Simulation summary

Ag2Hg2P2Se7S [P1]; DFT-PBEsol; volume 23.8 Å³ per atom
In₄AsPSb₂ [I4̄], uniaxially strained by +2% along [001]; DFT-PBEsol; volume 30.6 Å³ per atom
Hf3NbN4 [Pmmm]; DFT-PBEsol; volume 11.2 Å³ per atom
Fe₃Cd₂Si [R3̄m], +1.6% isotropic strain within the (0001) plane; mBEEF; volume 14.8 Å³ per atom
KAgC2 [P4/mmm], -1.5% biaxial strain in the (110) plane; DFT-PBEsol; volume 22.9 Å³ per atom
In₄P₃As [P3m1], uniaxially strained by +2.4% along [0001]; PBEsol+D3; volume 26.3 Å³ per atom
ZnBe₃O₄ [I4̄2m]; DFT-PBEsol; volume 8.0 Å³ per atom
B₄PAsSb₂ [Amm2], -1.5% isotropic strain within the (010) plane; DFT (r2SCAN); volume 14.9 Å³ per atom
Ir₃Cu [Cmmm]; hybrid DFT (HSE06); volume 13.6 Å³ per atom
trigonal silver fulminate (AgNCO) [R-3]; DFT-PBEsol; volume 16.7 Å³ per atom; vs experimental value: volume = 16.27 Å³/atom (diffraction)
GaYCO [R3̄m], uniaxially strained by -4.5% along [11̄00]; CHGNet 0.3.0 (machine-learned potential); volume 13.9 Å³ per atom
ZnHgSeS [Cc], uniaxially strained by -1.2% along [010]; MACE-MPA-0 (machine-learned potential); volume 25.0 Å³ per atom